DFT results

[PBE+rVV10L] bcc elemental tantalum: volume per atom = 18 Å³/atom [experiment: volume = 18.01 Å³/atom (diffraction)]